Computed values

- wurtzite GaP, uniaxially strained by -1.2% along [11-20]: PBE0@PBE calculated minimum direct band gap 2.718 eV; vs expt.: GaP (P63mc): band gap = 2.19 eV (nanostructure, film, 10 K, photoluminescence excitation)
- cubic SrF2, -0.8% equibiaxial strain in (110): GW (G0W0 from PBE) calculated minimum direct band gap 10.32 eV
- Sr2HfZrO6 (P4/mmm): r²SCAN+rVV10 calculated minimum direct band gap 4.271 eV
- ScGaO3 (P63/mmc): vdW-DF2 calculated minimum direct band gap 2.270 eV
- tetragonal Zn2SeS (P-4m2, tetragonal), +1% equibiaxial strain in (001): GGA-PBE calculated minimum direct band gap 1.664 eV
- 1T-HfSe2: PBEsol0 calculated minimum direct band gap 2.839 eV; vs expt.: smallest direct gap = 2.02 eV (1T, reflectivity)
- wurtzite AlN (P63mc), -1% biaxial strain in the (0001) plane: HSE06@PBE calculated minimum direct band gap 5.608 eV; vs expt.: unstrained AlN (P63mc): band gap = 6.0 eV (direct)
- monoclinic Ge4S2SeTe (Pm, monoclinic): HSE06@PBE calculated minimum direct band gap 1.138 eV
- trigonal InGa3Te2Se2 (P3m1, trigonal): HSE06@PBE calculated minimum direct band gap 0.863 eV
- hexagonal WMoS2Se2 (P-6m2, hexagonal), ε_biax = +3% in the (0001) plane, all other strains zero: GGA-PBE (remark: doubtful: the gap is so narrow that the bands may be crossed or inverted) calculated minimum direct band gap 0.344 eV; vs expt.: WMoS2Se2 (alloy, P63/mmc): optical gap = 1.74 eV (nanostructure, UV-Vis absorbance)
- PtS2, 2D sheet, cell parameters taken from PtSe2: GGA-PBEsol calculated minimum direct band gap 1.486 eV
- BaZrO2Cl2 (P4mm): HSE06@PBE calculated minimum direct band gap 3.754 eV
- tetragonal SrSnBr4 (P4/nmm, tetragonal), pressurized to 2 GPa: TASK calculated minimum direct band gap 3.896 eV
- WS2, 2D sheet, +4.5% uniaxial strain along the shortest lattice vector, other dimensions fixed: DFT-LDA calculated minimum direct band gap 1.572 eV
- trigonal GaAl3In2N6 (P3m1, trigonal): HSE06@PBE calculated minimum direct band gap 1.879 eV
- monoclinic ScAlN2 (C2/m, monoclinic), ε_biax = +1.6% in the (010) plane, all other strains zero: B3LYP calculated minimum direct band gap 3.316 eV
- orthorhombic CdInAlO4 (Imma, orthorhombic): HSE06@PBE calculated minimum direct band gap 2.860 eV
- alpha-quartz SiO2: GW (G0W0 from PBE) calculated minimum direct band gap 9.254 eV; vs expt.: SiO2 (P42/mnm): optical gap = 8.75 eV (single crystal, 290 K, optical absorption threshold)
- KMgAs (P4/nmm), -3% biaxial strain in the (100) plane: HSE06@PBE calculated minimum direct band gap 1.954 eV
- rhombohedral InGaPAs (R3m, rhombohedral), +1% equibiaxial strain in (0001): HSE06@PBE (remark: doubtful: a single step from semilocal orbitals may not be sound here) calculated minimum direct band gap 0.472 eV
- LuScO2I2 (P4mm): r²SCAN+rVV10 calculated minimum direct band gap 3.192 eV
- orthorhombic Sr2CaF6 (Immm, orthorhombic): PBE+D3 calculated minimum direct band gap 7.043 eV
- orthorhombic Ge2ZrTiO6 (Pmm2, orthorhombic): HSE03 calculated minimum direct band gap 2.997 eV
- MoO3-II, uniaxially strained by -0.5% along [010]: HSE06@PBE calculated minimum direct band gap 4.322 eV; vs expt.: MoO3 (orthorhombic alpha-MoO3, Pnma): smallest direct gap = 3.2 eV (nanostructure, diffuse reflectance spectroscopy)
- trigonal LaYO3 (P3m1, trigonal), pressurized to 5 GPa: DFT-LDA calculated minimum direct band gap 4.308 eV
- tetragonal Sr2ZrTiO6 (I4/m, tetragonal): HSEsol calculated minimum direct band gap 4.259 eV
- Pb2SSe, 2D sheet, +1% uniaxial strain along the shortest lattice vector: HSEsol calculated minimum direct band gap 1.738 eV
- rhombohedral Ge3Si3N8 (R3, rhombohedral), ε_biax = -3.6% in the (0001) plane, all other strains zero: GGA-PBE calculated minimum direct band gap 3.574 eV
- Mg2HgS2Se (P3m1): GGA-PBEsol calculated minimum direct band gap 0.637 eV
- trigonal GaAlN2 (P3m1, trigonal): DFT-LDA calculated minimum direct band gap 2.881 eV
- tetragonal YOI (P4/nmm, tetragonal), cell parameters taken from LaOI: GGA-PBE calculated minimum direct band gap 3.306 eV
- tetragonal LaYAl2O6 (I-42m, tetragonal), +1.6% equibiaxial strain in (001): HSE06@PBE calculated minimum direct band gap 5.591 eV